Compound, Space group, Case, Functional, Remark, Result, expt.
Cs3CuF6, P-1, "neutral F vacancy (site 3 of 3), 30-atom cell, from the pure elements", HSE06, doubtful: it includes the strain energy of another functional's geometry, defect formation energy 1.53 eV, -
(100)-oriented LaCoGeN surface, "P4/nmm, #129", 3.8 Å film, HISS, doubtful: this k-mesh is coarse for a metal, work function 2.99 eV, -
Sr2Au6AgZn, "C2/m, #12", "neutral gold-site vacancy (site 1 of 2), 30-atom cell", BLYP, -, density of states within about 0.4 eV of the Fermi level 0.352 states/eV per atom, -
Ti4TaV3C4, R3m, "Mg substituting for Ti (site 2 of 2), 1 in 8", r²SCAN, -, density of states within about 0.4 eV of the Fermi level 0.689 states/eV per atom, -
Sc6NbO12, "R-3, #148", "neutral oxygen-site vacancy (3-fold site), 38-atom cell, from the pure elements", HSE06, doubtful: it includes the strain energy of another functional's geometry, defect formation energy -2.81 eV, -
(100)-oriented NiCu3 surface, "I4/mmm, #139", 8.9 Å film, r2SCAN+rVV10, -, density of states within about 0.2 eV of the Fermi level 0.459 states/eV per atom, -
(11-20)-oriented In5N2PAs2 surface, "R3m, #160", 7.9 Å film, BEEF-vdW, doubtful: it includes the strain energy of another functional's geometry, surface energy 0.34 J/m², -
Na2AgAuTe2, "P-6m2, #187", -, PBEsol, -, elastic constant C33 23.57 GPa; elastic constant C44 7.49 GPa; Poisson's ratio (Hill average) 0.334; longitudinal speed of sound in a polycrystal 2.799 km/s; transverse speed of sound in a polycrystal 1.398 km/s; elastic Debye temperature 157.9 K, -
Rb2AgCl7, "C2/m, #12", "neutral chlorine-site vacancy (next to 2 Cl), 40-atom cell, from the pure elements", HSE06, doubtful: it includes the strain energy of another functional's geometry, defect formation energy 1.33 eV, -
(10-10)-oriented magnesium sulphide surface, "P6_3mc, #186", 6.9 Å film, r²SCAN, -, mean distance to the nearest neighbour 2.379 Å; distance between the film's outermost nuclei 9.120 Å; shortest distance between two atoms 2.349 Å, -
Sn4SiGe5, Cm, "neutral Si-on-Ge antisite (site 3 of 5), 30-atom cell, from the pure elements", HSE06, doubtful: it includes the strain energy of another functional's geometry, defect formation energy 0.16 eV, -
SrInBi2, "P4/mmm, #123", "neutral oxygen at an interstitial site, 32-atom cell", HSE06, -, density of states within about 0.4 eV of the Fermi level 0.400 states/eV per atom, -
(001)-oriented Y3Cu2Zn4 surface, "C2/m, #12", 22.7 Å film, r2SCAN+SOC, -, work function 3.15 eV, -
MnTa2F12, -, two-dimensional crystal, r²SCAN, -, ionization potential 7.53 eV, -
AgC2O2, "P2_1/c, #14", "phosphorus atom occupying a carbon lattice site (site 2 of 2), 6.25% P", r²SCAN, -, net spin moment of the cell 1 μB; largest spin moment on one atom 0.185 μB, -
Z phase (NbCrN), -, -, PBEsol, -, volume 10.9 Å³ per atom, volume 11.36 Å³/atom (diffraction)
zinc-blende GaP, F-43m, "Sc substituting for Ga, 1 in 16", DD-r2SCANH, -, computed widest gap near the Fermi level 2.315 eV; computed gap between filled and empty levels 2.315 eV, undoped GaP (F-43m): band gap 2.24 eV (300 K)
AgCdHgAlS4, "Ama2, #40", -, r²SCAN, -, energy of formation -0.65 eV per atom, -
SrMnSi, P4/nmm, "(100) surface, 5.9 Å film", PBEsol, -, surface energy 1.16 J/m², -
(100)-oriented YMn2Si2 surface, "I4/mmm, #139", 3.8 Å film, PET-OMat-S (machine-learned potential), -, surface energy 1.89 J/m², -
scandium oxide chloride, -, "bromine atom occupying a chlorine lattice site in a sheet, 1 in 8", mTASK, -, electron affinity 3.05 eV, -
(010)-oriented ordered Sr0.2Ca0.8O surface, "C2/m, #12", 5.1 Å film, HSE06, -, surface energy 1.65 J/m², -
Mn3Fe3Sn2, Pm, -, PET-OMat-S (machine-learned potential), -, bulk modulus 84 GPa, -
Rh7Ga, "Fm-3m, #225", "indium atom occupying a gallium lattice site, 1 in 4", MACE-MPA-0 (machine-learned potential), -, substitution energy 0.73 eV, -